Simulation summary

[AM05] ScAl2Si2 in P-3m1, no. 164: formation energy = -0.31 eV per atom
[HSE06] Hg3Mg2Zn2Se7 in P1: calculated density = 5.944 g cm⁻³, mean NN distance = 2.536 Å, lattice parameter a = 7.287 Å, b = 7.321 Å, length of lattice vector c = 7.332 Å, mean bond length at the Zn site for 4-fold coordination = 2.483 Å
[r2SCAN+D3(BJ)] CuAgBr2Cl2 in C2, no. 5 (remark: not the ground state; doubtful): formation energy = -0.59 eV per atom
[r²SCAN] NiV in Pm-3m, no. 221, at the lattice parameters of MoV: mean NN distance = 2.647 Å, average of the 8 shortest interatomic distances from the Ni site = 2.647 Å
[HSE06] Sr2Al3Sn in R-3m: calculated band gap = 0.00 eV
[PBEsol] CsScS2 in P63/mmc, at 1.5 GPa: minimum optical phonon frequency ω_min at the Γ point (imaginary modes negative) = 53.11 1/cm, ε∞ (isotropic average) = 6.273, directionally averaged long-wavelength refractive index = 2.505, refractive index difference ne − no = -0.214
[PBEsol] ordered Nb0.5Ta0.5C in P4mm, no. 99: formation energy = -0.66 eV per atom
[v2-sregTM] Sr2Hf3O8 in C2/m, no. 12 (remark: doubtful): electron band mass = 0.70 mₑ
[optPBE-vdW] HfSc2Cu3Al6 in C2/m: electronic density of states near the Fermi level (within about 0.4 eV) = 0.473 states/eV per atom, energy relative to the composition-weighted average of HfCuAl2 and ScCuAl2 in their P4/mmm forms = -3.347 meV atom⁻¹
[PBEsol] TiAg2In in Fm-3m, no. 225: stiffness matrix element C44 = 77.88 GPa, Drude ħω_p (rms average over x, y and z) = 3.928 eV, direction-averaged ρλ = 13.66 10⁻¹⁶ Ω m², νH = 0.397
[TASK] V in Im-3m, -1.5% uniaxial strain along [111]: calculated band gap = 0.00 eV [measured: unstrained V (Im-3m): band gap 0 eV (a metal, no gap)]
[PBEsol] Be2SnPbSb4 in I-4, no. 82: polycrystalline P-wave velocity = 3.718 km/s, polycrystalline transverse sound velocity = 2.084 km/s, Debye characteristic temperature from elastic data = 227.2 K
[PBEsol+DMFT] CrAu2Pd in P4/mmm, no. 123: largest lasting magnetic moment of any d shell in the paramagnetic regime = 4.434 μ_B, instantaneous d-shell moment (maximum over sites) = 4.504 μ_B
[G0W0+BSE] CaMgHf2O6 in Imm2, no. 44: index of refraction at 589 nm (excitons included) = 2.103
[r²SCAN] PbSi5C6 in Pmm2, no. 25 (remark: doubtful): electron band mass = 0.39 mₑ
[LDA] Ni4CuAgAl6 in C2/m (remark: doubtful: it includes the strain energy of another functional's geometry): formation energy = -0.50 eV per atom
[PBEsol] Lu4SnC2As in P-6m2, no. 187: stiffness matrix element C33 = 200.8 GPa, stiffness matrix element C44 = 67.96 GPa, νH = 0.227, polycrystalline P-wave velocity = 4.275 km/s, polycrystalline transverse sound velocity = 2.542 km/s, Debye characteristic temperature from elastic data = 314.2 K
[PBEsol] Cu4SSeTe2 in P3m1: formation energy = -0.05 eV per atom
[r²SCAN] ordered Ge0.75Si0.25O2 in Cmmm, no. 65: atomic volume = 8.9 Å³/atom
[HSE06] NbMo5PtAl in Pmm2: electronic density of states near the Fermi level (within about 0.2 eV) = 0.704 states/eV per atom
[r2SCAN+D3(BJ)] ZrSn2S5Se in P3m1: formation energy = -0.99 eV per atom
[rev-vdW-DF2] AuPS2 in Pm, no. 6: calculated minimum direct energy gap = 0.635 eV
[HSE06] zinc-blende boron monoarsenide, [001] axis strained uniaxially by +3%: calculated minimum direct energy gap = 3.901 eV, energy relative to the unstrained structure = 10.19 meV atom⁻¹, uniaxial stress (tension positive) = 8.073 GPa [measured: unstrained BAs (F-43m): smallest direct gap 4.12 eV (298 K, ellipsometry)]
[PBEsol] TcAgF6 in R-3, no. 148: calculated density = 4.439 g cm⁻³, length of lattice vector c = 14.91 Å
[vdW-DF3-opt1] bismuth thiobromide (BiSBr) in P3m1, no. 156: atomic volume = 29.1 Å³/atom [measured: BiSBr (Pnma): volume 26.00 Å³/atom (diffraction)]
[HSE06] LaNiAl3 in I-4m2, no. 119: minimum optical phonon frequency ω_min at the Γ point (imaginary modes negative) = 47.11 1/cm
[PBEsol] Ti2MoB2 in P4/mbm: minimum optical phonon frequency ω_min at the Γ point (imaginary modes negative) = 187.8 1/cm, ρab (phonon-limited, 300 K) = 20.05 uOhm cm, c-axis electron-phonon resistivity at room temperature = 7.425 uOhm cm, λep = 0.350, 300 K electron mean free path = 8.256 nm
[M11-L] Mg2TaN3 in C2/c, no. 15: calculated band gap = 2.16 eV
[HSE06+D3(BJ)] ZrPtS4 in Cm, no. 8: formation energy = -0.91 eV per atom
[PBEsol+D3(BJ)] wurtzite zinc telluride, +3% (11-20) biaxial strain, out-of-plane dimension fixed: energy relative to the unstrained structure = 18.14 meV atom⁻¹, half-trace of the in-plane stress tensor (compression negative) = 3.277 GPa
[v2-sregTM] Zr2TiPd2In3 in Amm2, no. 38: net magnetization = 0.01 μB/atom
[PBEsol] wurtzite gallium monoarsenide, -0.5% biaxial strain parallel to (11-20) (remark: without LO-TO splitting): highest-frequency Γ mode without LO–TO splitting = 267 1/cm [measured: GaAs (P63mc): highest zone-centre phonon 267 cm⁻¹ (nanostructure, Raman scattering at room temperature)]